| Compound | Symmetry | Case | Method | Result | measured |
|---|---|---|---|---|---|
| RbLuSe2 | R-3m | - | r2SCAN | volume 29.4 Å³/atom | volume = 29.06 Å³/atom (153 K, diffraction) |
| Ir3Ba2O8 | C2/m, #12 | - | r2SCAN | net moment 0.00 μB/atom | - |
| Bi4Ta2O11 | P-1 | - | HSE06 | density-of-states mass of the electrons in HSE06 2.54 mₑ; complexity factor of the electrons in HSE06 1.2; electron mass in HSE06, in the lightest direction 1.50 mₑ; electron mass in HSE06, in the heaviest direction 3.89 mₑ; least vertical distance from the electrons' band to the next, near its edge, in HSE06 0.05 eV; assured complexity factor of the electrons in HSE06 1.2 | - |
| L21 AlTaNi2 | - | neutral Ni monovacancy, μ_Ni at the Ni-rich limit | r2SCAN | defect formation energy 1.23 eV | - |
| inverse perovskite Ba3GeO | Pnma, #62 | - | r²SCAN+rVV10 | elongation of the equilibrium shape 1.04; flatness of the equilibrium shape 1.022; share of the equilibrium shape on its main form of face 62 %; mean surface energy of the equilibrium shape 0.61 J/m²; formation energy of a 5 nm particle -1.412 eV per atom; sphericity of the equilibrium shape 0.92 | - |
| Li2CdSiS4 | Pmn21 | (010) surface | r2SCAN | surface energy 0.27 J/m2 | - |
| orthorhombic perovskite CeBaO3 | Pnma, #62 | - | r2SCAN | shear modulus 51 GPa; Young's modulus 133 GPa | - |
| Cs2GeTe4 | Pnma, #62 | - | HSE06 | calculated band gap 1.01 eV | - |
| Lu2O2S | P-3m1, #164 | (01-11) surface | r²SCAN+rVV10 | semilocal electron affinity 2.29 eV; semilocal ionisation energy 5.74 eV | - |
| Pb3Y5 | P6_3/mcm, #193 | - | r2SCAN | volume 29.4 Å³/atom | - |
| CdGeAsP | I2_12_12_1, #24 | - | HSE06 | calculated least direct gap 1.13 eV | - |
| GeSe2 | P-3m1, #164 | - | vdW-DF3-opt2 | barrier to sliding 3.22 meV/Å²; barrier to sliding, at the harder gap if there are two 3.22 meV/Å² | - |
| TaSc4N5 | P6_3/mmc, #194 | - | r²SCAN+rVV10 | shear modulus 189 GPa; Young's modulus 452 GPa | - |
| Sc5AsTe5 | C2/m, #12 | - | r2SCAN | elongation of the equilibrium shape 1.08; flatness of the equilibrium shape 1.248; share of the equilibrium shape on its main form of face 40 %; mean surface energy of the equilibrium shape 0.42 J/m²; formation energy of a 5 nm particle -1.336 eV per atom; sphericity of the equilibrium shape 0.81 | - |
| Zn3Mn2Ta4O16 | P1 | - | r2SCAN | shear modulus 44 GPa; Young's modulus 119 GPa | - |
| PtAgSbS2 | Cmc2_1, #36 | (1 3 0) surface | r2SCAN | surface energy 0.61 J/m2 | - |